LDA run on h-BN, free-standing 2D crystal, 2 layers finished: ionization potential = 6.1 eV
r²SCAN+D3(BJ) run on monoclinic Hf1 S3 (P2₁/m, #11) finished: a = 5.098 Å, lattice parameter b = 3.594 Å, lattice parameter c = 8.975 Å; vs observed: a = 5.114, b = 3.608, c = 8.974 Å (monoclinic ZrSe3-type, powder XRD, on the paper's own axes)
TM run on orthorhombic Ba1 Ga4 O7 (Pmn2₁, #31), Al on the Ga site (Al(Ga)) (site 1 of 2), 1 in 16 finished: calculated max. energy gap near EF = 3.057 eV, calculated E_gap (HOMO-LUMO) = 3.057 eV
PBEsol run on trigonal Al1 Ga4 N6 Sc1 (P3m1, #156), neutral antisite Sc on the Ga sublattice (Sc(Ga)) (site 1 of 4), 36-atom cell finished: calculated max. energy gap near EF = 2.497 eV, calculated E_gap (HOMO-LUMO) = 2.497 eV
WC run on monoclinic Ag2 Au7 Cd1 (C2/m, #12) finished: calculated energy gap = 0.0 eV
MACE-MPA-0+D3(BJ) (machine-learned potential) run on trigonal Al1 O3 Sn1 (P-31m, #162) finished: E_f = -2.3 eV atom⁻¹
PBEsol run on (100)-oriented orthorhombic Co1 Ge1 Ti1 surface (Pnma, #62), 9.2 Å film finished: N(E) within ~0.2 eV of EF = 0.647 states/eV per atom
r2SCAN run on tetragonal Ag2 Li1 S4 Sb1 (I-4, #82), neutral S-site vacancy (V(S)), 32-atom cell, from the pure elements finished: energy of formation = 0.7 eV
HSE06 run on tetragonal Al1 Cu2 Pt1 (I-4m2, #119) finished: calculated energy gap = 0.0 eV
WC run on cubic F6 Sc1 Zr1 (Fm-3m, #225), Hf on the Zr site (Hf(Zr)), 1 in 4 (remark: doubtful: it includes the strain energy of another functional's geometry) finished: substitutional energy = 0.0 eV
HSE06 run on ScAuIn (P63/mmc), (11-20) surface, 9.5 Å film finished: E_vac − EF = 4.2 eV
r²SCAN-L run on ThSi2-type YSi₂ (I4₁/amd, #141), Ag on the Si site (Ag(Si)), 12.5% Ag finished: N(E) within ~0.4 eV of EF = 0.335 states/eV per atom